First-principles data

Calculations on a freestanding sheet of CdO (+2.4% biaxial strain in its plane) with HSE06 hybrid DFT yield a calculated Eg of 0.85 eV.

Calculations on ordered Sn₀.₂₅Ge₀.₂₅Si₀.₅O₂ (space group P2/m, monoclinic) (+1% uniaxial strain along [010]) with DFT (PBE) (remark: without LO-TO splitting) yield an ω_max(Γ) of 862 1/cm.

Calculations on Sr₃MgPtO₆ (space group R3̄c, rhombohedral) (-2.4% uniaxial strain along [1-100], other dimensions held) with DFT (PBE) (remark: doubtful) yield a harmonic average of the effective mass of holes over crystal directions of 1.792 m₀.

With PET-OMat-S (machine-learned potential), we obtain for B2 CaTl (+1.12% shear strain between [001] and [110]) a lowest optical-branch frequency at the BZ center (negative for an imaginary mode) of 115.5 1/cm.

With r2SCAN meta-GGA, we obtain for cubic GaAs (-3% biaxial strain in the (001) plane) an average volume per atom of 22.0 Å³ per atom. When unstrained GaAs (F-43m) is measured, the volume is 22.59 Å³/atom (diffraction).

Calculations on Cu₂CdSnO₄ (space group P3̄m1, trigonal) (+0.8% biaxial strain in the (11-20) plane) with MACE-MPA-0 (machine-learned potential) yield an average volume per atom of 15.1 Å³ per atom.

With DFT (PBE), we obtain for paraelectric LiNbO3 (space group R-3c) (+1% biaxial strain in the (11-20) plane) an energy relative to the unstrained structure of 1.995 meV/atom and a mean in-plane stress (negative in compression) of 3.040 GPa.

Calculations on LaLuO3 (space group P3m1) with MACE-MPA-0 (machine-learned potential) (remark: doubtful: the cell is unstable against strain in DFT) yield an elastic constant C11 of 169.3 GPa, an elastic constant C12 of 150.1 GPa, an elastic constant C13 of 74.75 GPa, an elastic constant C33 of 147.1 GPa and an elastic constant C44 of 49.57 GPa.

With WC, we obtain for RuNbO₄ (space group Cmmm, orthorhombic) an enthalpy of formation of -1.96 eV per atom.

Calculations on SrCaO2 (space group R-3m) (+2.4% uniaxial strain along [0001], other dimensions held) with DFT-LDA yield a calculated minimum direct band gap of 3.457 eV.

Calculations on CdB2HfO6 (space group R-3) (+0.8% biaxial strain in the (0001) plane) with DFT (PBEsol) yield a length of lattice vector a of 4.939 Å, a c of 15.43 Å, a ρ of 6.243 g/cc, an average nearest-neighbour interatomic distance of 1.549 Å, a smallest first-neighbour distance of cadmium of 2.332 Å and a longest Cd–neighbour distance in the first coordination sphere of 2.332 Å.

Calculations on Hg2SSe (space group P3m1) (+2.4% biaxial strain in the (0001) plane) with DFT (PBE) yield a lowest optical-branch frequency at the BZ center (negative for an imaginary mode) of 22.99 1/cm.